Calculated properties

| Compound | Symmetry | Method | Remark | Result | expt. |
|---|---|---|---|---|---|
| rhombohedral Fr2AgGa3F12 | R-3m | r2SCAN | - | calculated E_g^dir 3.20 eV; calculated E_gap with SO coupling 3.12 eV; calculated direct band gap with SOC 3.12 eV | - |
| triclinic Li3Ni3MnO8 | P-1 | r2SCAN+U | - | calculated E_g^dir 0.78 eV | - |
| CdTeBr6 | C2/m | r2SCAN+rVV10 | - | calculated E_g^dir 2.44 eV; calculated E_gap with SO coupling 2.05 eV | - |
| orthorhombic Cs2AgVS4 | Fddd | HSE06 | - | calculated E_g^dir 2.60 eV; calculated E_gap with SO coupling 2.41 eV | - |
| tetragonal HoVO4 | I41/a | HSE06 | 4f levels left out | calculated E_g^dir 4.32 eV | HoVO4 (I41/amd): band gap = 3.79 eV (optical absorption) |
| monoclinic K4Pa3Si4O17 | C2/m | HSE06 | - | calculated E_g^dir 0.85 eV | - |
| orthorhombic Na4LiCoF8 | Cmmm | HSE06 | - | calculated E_g^dir 4.11 eV | - |
| orthorhombic PbCuVO4(OH) | Pnma | r2SCAN+U | - | calculated E_g^dir 2.25 eV; calculated E_gap with SO coupling 2.16 eV | - |
| NpHBr5 | C2/c | HSE06 | - | calculated E_g^dir 2.52 eV | - |
| monoclinic YIrO4 | P21/c | HSE06 | - | calculated E_g^dir 1.28 eV | - |
| Li3CuTe2 | Ibam | HSE06 | - | calculated E_g^dir 2.85 eV; calculated E_gap with SO coupling 2.40 eV; calculated direct band gap with SOC 2.61 eV | - |
| TaSbF10 | P-1 | HSE06 | - | calculated E_g^dir 7.43 eV; calculated E_gap with SO coupling 7.43 eV; calculated direct band gap with SOC 7.43 eV | - |
| monoclinic Nd(OH)2Cl | P21/m | HSE06 | 4f levels left out | calculated E_g^dir 6.45 eV | - |
| monoclinic Mg5CoO6 | C2/m | HSE06 | - | calculated E_g^dir 4.61 eV | - |
| monoclinic Mg2Pd3O8 | C2/m | HSE06 | - | calculated E_g^dir 2.87 eV; calculated E_gap with SO coupling 2.72 eV | - |
| Rb3UCl7 | Cm | HSE06 | - | calculated E_g^dir 3.25 eV | - |
| Cs2CdPdCl6 | I4/mmm | r2SCAN+rVV10 | - | calculated E_g^dir 1.05 eV | - |
| Na2AsS3 | C2/m | r2SCAN | - | calculated E_g^dir 2.48 eV | - |
| monoclinic N2S3O | Cc | HSE06 | - | calculated E_g^dir 3.15 eV; calculated E_gap with SO coupling 3.04 eV | - |
| orthorhombic Mn2OF3 | Cmcm | HSE06 | - | calculated E_g^dir 1.69 eV | - |
| orthorhombic ZnVO3 | Pnma | HSE06 | - | calculated E_g^dir 2.11 eV | - |
| tetragonal Ra2InO3Cl | P4/nmm | r2SCAN | - | calculated E_g^dir 2.59 eV; calculated E_gap with SO coupling 2.26 eV | - |
| triclinic V5O12 | P1 | r2SCAN+U | - | calculated E_g^dir 1.11 eV | - |
| monoclinic RbHg3F7 | C2/m | HSE06 | - | calculated E_g^dir 3.16 eV; calculated E_gap with SO coupling 2.82 eV; calculated direct band gap with SOC 3.05 eV | - |